In experiments on CsBe2BO3F2 (R32), the optical gap is 8.23 eV (UV absorption edge). With DFT (PBE), we obtain for CsBe2BO3F2 in No. 155 a calculated widest band gap in the vicinity of the Fermi level of 5.938 eV and a calculated E_gap (HOMO-LUMO) of 5.938 eV.

With SCAN, we obtain for A15 Mo3Al in No. 223 an electronic DOS in a window of about ±0.4 eV centered on the Fermi energy of 0.404 states/eV per atom.